We ran r²SCAN on natrite (Na<sub>2</sub>CO<sub>3</sub>) (biaxial ε<sub>∥</sub> = +2.4%, (100) plane) and found that its theoretical smallest direct gap is 4.422 eV.
When MgZn<sub>2</sub>S<sub>3</sub> (Cm) (Imm2 ordered phase) is calculated with DFT-LDA, the volume is 19.7 Å³/atom.
We ran DFT-LDA on H<sub>2</sub>CdO<sub>2</sub> (P-3m1) and found that its volume is 9.3 Å³/atom. As measured, H2CdO2 (Cm) has a volume of 9.85 Å³/atom (diffraction).
When Ge<sub>3</sub>Si<sub>3</sub>N<sub>8</sub> (Imm2) (biaxial ε<sub>∥</sub> = +3%, (001) plane) is calculated with DFT-LDA, the mean electron effective mass is 0.38 m_e.